Calculated properties

[r2SCAN] Ti3CN2 (space group C2/m, No. 12), (100) slab, d_slab = 9.0 Å: D(E) averaged from about 0.2 eV below to about 0.2 eV above EF = 0.410 states/eV per atom
[r2SCAN] ordered In0.5Al0.5As (space group P3m1, No. 156), (11-20) slab, d_slab = 10.4 Å: mean nearest-neighbour distance = 2.488 Å, film thickness measured between the outermost atomic centers = 8.997 Å, minimum interatomic distance = 2.412 Å
[r2SCAN] Al2PAs (space group R3m), (11-20) surface, 11.8 Å film: electron affinity (EA) = 4.39 eV
[PBEsol] Pt2HfCa (space group Amm2, No. 38): D(E) averaged from about 0.2 eV below to about 0.2 eV above EF = 0.495 states/eV per atom, mean carrier speed at the Fermi energy = 4.659 10⁵ m/s
[vdW-DF-cx] V2RhCoGe2 (space group Pmn21) (remark: doubtful: it includes the strain energy of another functional's geometry): E_form = -0.35 eV/atom
[PBE] AuCu3-type In3Sc, (111) slab, d_slab = 7.7 Å (remark: doubtful: it includes the strain energy of another functional's geometry): specific surface energy = 0.55 J m⁻²
[RPBE] Mn2Sb (space group P4/nmm), (100) surface, 3.9 Å film (remark: not the ground state): D(E) averaged from about 0.2 eV below to about 0.2 eV above EF = 0.911 states/eV per atom, spin polarization ratio near the Fermi energy = -17.97 %, largest atomic spin magnetic moment = 3.563 Bohr magnetons
[PBE+D4] Hg4Te3Se (space group P-43m): mean atomic volume = 34.2 Å³ per atom
[PET-OMat-S (machine-learned potential)] Al6As5P (space group P31m, No. 157): polycrystalline shear modulus in the Voigt-Reuss-Hill approximation = 41.25 GPa, isotropic Young's modulus in the Voigt–Reuss–Hill (VRH) scheme = 102.8 GPa, highest zone-center phonon frequency of the computed cell = 400.1 1/cm, enthalpy of mixing ΔH_mix from the P63mc end members AlP and AlAs = 1.609 meV atom⁻¹
[PBE] ordered Ta0.5Nb0.5C (space group C2/m, No. 12), (100) slab, d_slab = 9.0 Å: mean nearest-neighbour distance = 2.139 Å, film thickness measured between the outermost atomic centers = 6.814 Å, minimum interatomic distance = 2.046 Å
[PBEsol] Zn2SeTe (space group R3m), neutral Zn vacancy (next to 1 Se and 3 Te), 28-atom cell (remark: doubtful: the moment doesn't fit the electron count, so bands are partly filled on this k-mesh): total spin moment per cell = 0.706 Bohr magnetons, largest atomic spin magnetic moment = 0.092 Bohr magnetons
[PBE+D3(BJ)] ZnSiN2 (space group R-3m), (11-20) surface, 8.5 Å film: electron affinity (EA) = 4.08 eV
[PBEsol] ordered Si0.5Ge0.5 (space group P3m1, No. 156), (11-20) slab, 7.9 Å layer with hydrogen surface passivation: calculated Eg = 1.13 eV; vs observed: Si0.5Ge0.5 (alloy, amorphous): optical gap 1.43 eV (film, hydrogenated a-Si,Ge:H, about 50 at.% Ge, magnetron sputtered, Tauc plot)
[LDA] ordered WS1.5Se0.5 (space group P-6m2, No. 187): calculated widest DOS gap near the Fermi level EF = 0.492 eV, calculated E_LUMO − E_HOMO = 0.492 eV
[PBE] CaF2-type Ga2Pt, (110) slab, d_slab = 8.4 Å: work function = 4.44 eV
[PBE] CdCl2 (space group R-3m), sheet, 3 layers: calculated Eg = 3.64 eV; vs observed: bulk CdCl2 (R-3m): band gap 6.4 eV (single crystal, near-normal-incidence reflectance)
[PBEsol] Ir3Zr2Li3B (space group R3m, No. 160), B-site S, sublattice concentration 1/4: lattice parameter a = 5.697 Å, c lattice constant = 13.39 Å, mean distance between the dopant and its 6 nearest neighbours = 2.254 Å, change in average atomic volume = 1.393 %
[PBE+D3(BJ)] W3S4Se2 (space group Cm, No. 8), S-site Cl (site 1 of 4), dopant: Cl, 5%: lattice parameter a = 12.50 Å, b lattice parameter = 3.192 Å, c lattice constant = 9.625 Å, mean distance between the dopant and its 3 nearest neighbours = 2.480 Å, change in average atomic volume = -0.015 %
[PBE] Ni2GeSi (space group Pmn21), (010) surface, 10.7 Å film: work function = 4.63 eV
[PET-OMAD-S (machine-learned potential)] Al3CuNi (space group P3m1, No. 156), Al-site Si (next to 6 Al, 2 Cu and 3 Ni), sublattice concentration 1/18: substitution energy = 0.39 eV
[PET-OMAD-S (machine-learned potential)] ordered Al0.75Ga0.25Sb0.5As0.5 (space group Cmm2, No. 35): polycrystalline shear modulus in the Voigt-Reuss-Hill approximation = 32.34 GPa, isotropic Young's modulus in the Voigt–Reuss–Hill (VRH) scheme = 81.47 GPa, highest zone-center phonon frequency of the computed cell = 348.9 1/cm, enthalpy of mixing ΔH_mix from the P-43m end members Al3GaSb4 and Al3GaAs4 = 24.98 meV atom⁻¹
[AM05] ZnTl2ICl3 (space group P21, No. 4): polycrystalline longitudinal sound velocity = 1.907 km s⁻¹, vt (polycrystal) = 0.844 km s⁻¹, Debye characteristic temperature from elastic data = 90.01 K
[PBEsol] hafnium carbide (space group I4/mmm, No. 139), C-site N, biaxial ε∥ = +1% on (001), 12.5% N: lattice parameter a = 3.289 Å, c lattice constant = 4.569 Å, mean distance between the dopant and its 6 nearest neighbours = 2.318 Å, change in average atomic volume = -0.370 %
[PET-MAD-S 1.6+D3(BJ) (machine-learned potential)] monoclinic AlGaO3 (space group C2/m), (100) surface, 20.9 Å film: specific surface energy = 1.21 J m⁻²